compound & symmetry & system & method & remark & result & observed \\
\hline
monoclinic Ga2O3 & - & (001) surface plane, t_film = 11.4 Å & DFT (PBE) & - & theoretical bandgap energy 1.03 eV & bulk Ga2O3 (β, C2/m): optical gap 4.7 eV (single crystal, (001) face, UV transmission) \\
zinc indium gallium oxide Zn3InGaO6 & R3m & point defect Cd_In, site fraction 1/4 & revPBE+D3(BJ) & doubtful & total spin magnetic moment of the cell 0.000 Bohr magnetons; maximum spin magnetic moment on a single atom 0.000 Bohr magnetons & - \\
CoP2 & P21/c & (010) surface, 5.5 Å film & DFT (PBE) & - & electron affinity 4.82 eV & - \\
red ZnP2 & - & (001) surface plane, t_film = 13.8 Å & DFT (PBE) & doubtful: it includes the strain energy of another functional's geometry & surface energy γ 0.50 J/m² & - \\
Pt2GeSi & P2_1/m & (010) surface plane, t_film = 5.5 Å & rSCAN & - & density of electronic states g(E) within roughly 0.2 eV on either side of the Fermi level 0.449 states/eV per atom & - \\
Ta4Nb2CN2 & C2 & - & DFT (r2SCAN) & - & cell volume per atom 13.5 A^3/atom & - \\
rutile HfO2 & - & (001) surface plane, t_film = 4.9 Å & DFT (PBE) & - & theoretical Eg (direct) 2.527 eV & bulk HfO2 (monoclinic, P21/c): smallest direct gap 5.61 eV (powder, 300 K, diffuse reflectance) \\
MgO & - & (0001) film, about 11 Å thick & MS2 & - & IP 5.65 eV & - \\
Ga3As2P & I-4m2 & (100) surface, 10.0 Å film & PBE0@PBE & - & theoretical Eg (direct) 2.647 eV & - \\
CsKH2 & R-3m & Sr substituting for Cs, 1 in 7 & DFT (PBEsol) & - & length of lattice vector a 4.169 angstrom; lattice constant c 20.40 angstrom; mean distance between the dopant and its 6 nearest neighbours 2.529 angstrom; ΔV/V (per-atom volumes) -2.032 % & - \\
Al5PAs4 & R3m & (11-20) surface plane, t_film = 4.0 Å & DFT (PBE) & - & mean nearest-neighbour (NN) spacing 2.384 angstrom; film thickness measured between the outermost atomic centers 2.537 angstrom; shortest interatomic distance 2.303 angstrom & - \\
BiSb5Se3Te6 & Cm & - & r2SCAN+D3(BJ) & - & length of lattice vector a 21.92 angstrom; lattice parameter b 4.212 angstrom; lattice constant c 11.27 angstrom & - \\
W2S3Se & Cm & ultrathin sheet, 2L & DFT (LDA) & doubtful & IP 5.33 eV & - \\
niobium phosphide NbP2 & C2/m & (100) surface plane, t_film = 7.7 Å & DFT (PBEsol) & - & mean nearest-neighbour (NN) spacing 2.382 angstrom; film thickness measured between the outermost atomic centers 6.176 angstrom; shortest interatomic distance 2.177 angstrom & - \\
MoAl12 & Im-3 & (001) surface, 7.5 Å film & DFT (PBEsol) & - & surface energy γ 1.29 J/m² & - \\
intermetallic WCo3 & Pm-3m & - & revPBE & - & magnetization M 0.00 μ_B/atom & - \\